Cd3Zn2Se3Te2 (space group P1) | DFT-HSE06 | theoretical widest DOS gap near the Fermi level EF: 1.310 eV | theoretical E_LUMO − E_HOMO: 1.310 eV
layered lithium niobite, sodium on the lithium site, 25% Na substitution | TM | theoretical widest DOS gap near the Fermi level EF: 2.055 eV | theoretical E_LUMO − E_HOMO: 1.599 eV
HfGeSi2O8 (space group Cmm2), N substituting for O (next to 1 Ge, 1 Hf and 1 Si), 1 in 16 | evGW@r2SCAN | theoretical widest DOS gap near the Fermi level EF: 3.321 eV | theoretical E_LUMO − E_HOMO: 3.321 eV
Cd5HgS2Se4 (space group P3), antimony on the sulfur site (next to 3 Cd and 1 Hg), 25% Sb substitution | MN15-L | theoretical widest DOS gap near the Fermi level EF: 0.687 eV | theoretical E_LUMO − E_HOMO: 0.000 eV
MgCd2SeTe2 (space group P3m1), neutral hydrogen in an interstitial position, 36-site supercell | DFT-r2SCAN (remark: doubtful: the moment doesn't fit the electron count, so bands are partly filled on this k-mesh) | theoretical widest DOS gap near the Fermi level EF: 0.649 eV | theoretical E_LUMO − E_HOMO: 0.000 eV
silver gallium oxide (space group Pna21), lead on the gallium site, sublattice concentration 1/8 | LMBJ | theoretical widest DOS gap near the Fermi level EF: 1.668 eV | theoretical E_LUMO − E_HOMO: 0.000 eV [measured: undoped AgGaO2 (Pna21): band gap = 2.19 eV (powder)]
Ca2HgI4 (space group R-3m), neutral vacancy on the mercury sublattice, 28-site supercell | GW (G0W0@r2SCAN) | theoretical widest DOS gap near the Fermi level EF: 5.502 eV | theoretical E_LUMO − E_HOMO: 5.502 eV
θ-alumina, hydrogen on the oxygen site (site 1 of 3), 8.33% H substitution | CAM-B3LYP | theoretical widest DOS gap near the Fermi level EF: 5.032 eV | theoretical E_LUMO − E_HOMO: 4.542 eV | total spin magnetic moment of the cell: 1 μB | largest on-site spin moment: 0.242 μB [measured: undoped Al2O3 (θ, C2/m): band gap = 7.4 eV]
2H β-gallium selenide, gold on the gallium site, sublattice concentration 1/16 | HSE06+D3(BJ) | theoretical widest DOS gap near the Fermi level EF: 0.646 eV [measured: undoped GaSe (hexagonal, P63/mmc): band gap = 2.04 eV]
P2S7 (space group P-1), Sb substituting for S (site 3 of 7), 1 in 28 | DFT (LDA) (remark: doubtful) | theoretical widest DOS gap near the Fermi level EF: 0.650 eV
magnesium metagermanate ilmenite, silicon on the magnesium site, sublattice concentration 1/8 | DD-RSH-CAM | theoretical widest DOS gap near the Fermi level EF: 4.291 eV | theoretical E_LUMO − E_HOMO: 3.601 eV [measured: undoped MgGeO3 (Pbca): optical gap = 5.68 eV (polycrystal, 295 K, diffuse reflectance)]
ordered Ga0.5Al0.5As (space group P1), neutral vacancy on the aluminum sublattice (site 2 of 3), 24-site supercell | DFT-r2SCAN | theoretical widest DOS gap near the Fermi level EF: 0.996 eV | theoretical E_LUMO − E_HOMO: 0.000 eV
CsCdCl2Br (space group P4/mmm) | DFT-HSE06 | theoretical widest DOS gap near the Fermi level EF: 2.535 eV | theoretical E_LUMO − E_HOMO: 2.535 eV
PdSiS3 (space group C2/m), antimony on the palladium site, sublattice concentration 1/6 | DFT-HSE06 (remark: doubtful: a hybrid seldom loses a moment, so this one has probably kept a false state from its start) | theoretical widest DOS gap near the Fermi level EF: 1.270 eV | theoretical E_LUMO − E_HOMO: 0.000 eV | total spin magnetic moment of the cell: 0.000 μB | largest on-site spin moment: 0.000 μB
ordered HfS0.25Se1.75 (space group P3m1) | r2SCAN+rVV10 | theoretical widest DOS gap near the Fermi level EF: 0.778 eV | theoretical E_LUMO − E_HOMO: 0.778 eV
Cu2InBS4 (space group I-4) | DFT-HSE06 | theoretical widest DOS gap near the Fermi level EF: 2.495 eV | theoretical E_LUMO − E_HOMO: 2.495 eV